Formula; Symmetry; System; Method; Calculated minimum direct band gap [eV]; expt.
cubic SrTiO3; -; uniaxial [001] strain of +2%, laterally clamped; B3LYP; 3.851; unstrained SrTiO3 (cubic perovskite, Pm-3m): smallest direct gap 3.75 eV (Γ-Γ)
MgSiN2; P3m1; -; SCAN; 1.967; MgSiN2 (Pna21): smallest direct gap 6.35 eV (film, optical transmittance)
Cd3ZnS2Se2; Pm; -; HSE06@PBE; 1.450; -
anti-Ruddlesden–Popper Ca4Bi2O; -; -; HSE06@PBE; 1.942; -
orthorhombic perovskite KNbO3; -; input structure: Amm2 (No. 38); GW (G0W0 from PBE); 4.497; -
CdZnSe2; P3m1; -; HSE06; 1.791; CdZnSe2 (alloy, F-43m): band gap 2.1 eV (experimental value quoted from Adachi's 2009 compilation)
2H-SiC; P6_3mc; +2% equibiaxial strain in (0001), other strain components zero; HSE06@PBE; 4.804; unstrained SiC (3C, F-43m): smallest direct gap 6.0 eV (298 K)
W2MoO9; Cmmm; +1% biaxial strain in the (010) plane; WC; 0.951; -